Task: estimate the GGA-PBEsol result for monoclinic Hg₂SO₄ (mercurous sulfate) (P2/c, #13).
Answer: volume 17 Å³ per atom
When it is measured, the volume is 16.59 Å³/atom (295 K, diffraction).

Q: What does vdW-DF-cx give for CdI2-type titanium dichloride?
A: The spin moment per Ti atom is 0.00 μB.